Simulation summary

Within DSH, Mg3CdZn2S6 (space group Cm) is found to have a calculated electronic band gap of 4.22 eV. When unstrained Mn3P (I-4) is measured, the band gap is 0 eV (a metal, no gap). tetragonal Mn₃P (space group I4̄, no. 82) (+1.6% strain along [001], no Poisson relaxation) was studied in hybrid DFT (HSE06), where its calculated electronic band gap equals 0.00 eV. Within PBEsol+DMFT, Mn3Co5Pt2 (space group P3m1) is found to have a max. long-lived d moment (PM state) of 1.790 μB, a largest instantaneous d-electron local moment of 2.681 μB and a quasi-particle mass in units of the bare band mass of 2.305. Within MACE-MPA-0 (machine-learned potential), orthorhombic Al₄CO₄ (space group Cmc2₁, no. 36) (+1% [100] uniaxial strain) is found to have an energy relative to the unstrained structure of 0.831 meV/atom and a uniaxial stress (+ tensile, − compressive) of 2.115 GPa. rhombohedral Mo₆Al₇ (space group R3̄m, no. 166) was studied in hybrid DFT (HSE06), where its DOS near EF (about ±0.4 eV) equals 0.420 states/eV per atom. trigonal Al₈P₃Sb₅ (space group P3m1, no. 156) was studied in DFT (r2SCAN), where its hole effective mass mh* harmonically averaged over directions equals 0.303 m_e. PtCoGeSi (space group P4mm) was studied in hybrid DFT (HSE06) (remark: doubtful: a missing or small moment may come from starting with too little spin, or none; without LO-TO splitting), where its maximum zone-center phonon frequency (no LO-TO splitting) equals 378 1/cm. Within PBEsol+D3(BJ), monoclinic Ba₂SiO₄ (space group P2₁/m, no. 11) (remark: doubtful) is found to have a hole effective mass mh* harmonically averaged over directions of 4.375 m_e. monoclinic Mg₈Cu₅AuGe₂ (space group C2/m, no. 12) (external pressure of 8 GPa) was studied in DFT (PBEsol), where its DOS near EF (about ±0.4 eV) equals 0.268 states/eV per atom. Within PET-OMat-S (machine-learned potential), tetragonal ZrTaTi₂V₂Ru₂ (space group P4̄m2, no. 115) is found to have a B0 of 148 GPa. Within DFT (PBEsol), tetragonal InSe (space group P4₁2₁2, no. 92) is found to have an optical absorption threshold at 10 per micron of 1.786 eV, an optical reflectivity at a wavelength of 589 nm of 41.30 %, a refractive index n (λ = 589 nm) of 3.975, an optical extinction coefficient at a wavelength of 589 nm of 1.530, a refractive index n (λ = 193 nm) of 1.344 and an optical extinction coefficient at a wavelength of 193 nm of 1.635. Within DFT (PBEsol), orthorhombic Pt₃Au₅ (space group Cmmm, no. 65) (remark: doubtful) is found to have a DOS near EF (about ±0.2 eV) of 0.524 states/eV per atom.